formula  symmetry  case  experiment  method  remark  total magnetic moment per atom [Bohr magnetons per atom]
CoNi2  C2/m  -2% uniaxial strain along [010]  -  GGA-PBEsol  -  0.96
Fe$_{3}$CoPtNi$_{7}$  #47  -  -  HSE12s  -  1.54
CeCuHf$_{2}$N$_{4}$  #63  -  -  r2SCAN meta-GGA  -  0.08
Sr$_{2}$YFeO$_{6}$  #225  -  -  vdW-DF2  -  0.30
URhAl  #189  -  saturation moment per atom = 0.35 μB (single crystal, 2 K, SQUID magnetometry)  TM  -  0.66
ScIrCoSi  #216  -  -  v2-sregTM  -  0.25
CrCu5  C2/m  -  -  PBEsol+SOC  -  0.00
FeNiAg2  P4mm  -  -  DFT-LDA  -  0.80
RhCoHgAl  F-43m  -  -  GGA-PBEsol  -  0.05
MnF$_{6}$  #148  -  -  r²SCAN+D3(BJ)  -  0.14
beta-BiFeO$_{3}$  -  at 4 GPa  BiFeO3 (perovskite): saturation moment per atom = 0.01 μB (in a saturating field, 5 K, weak ferromagnetism of canted antiferromagnet, epitaxial film, SQUID magnetometry)  HSE06 hybrid DFT  not the ground state  1.00
Hf$_{2}$MnPt$_{9}$  #123  spins alternating (100) planes  -  HSE06 hybrid DFT  -  0.00
OsS2Cl12  C2/m  on the lattice of OsS2Br12  -  HSE06 hybrid DFT  -  0.13
MnAl  #123  -1.5% uniaxial strain along [110]  -  r2SCAN meta-GGA  -  1.32
BaCuNiF6  C2  -  -  MGGAC  -  0.33
FeRhPt  I4mm  -  -  GGA-PBEsol  not the ground state  0.97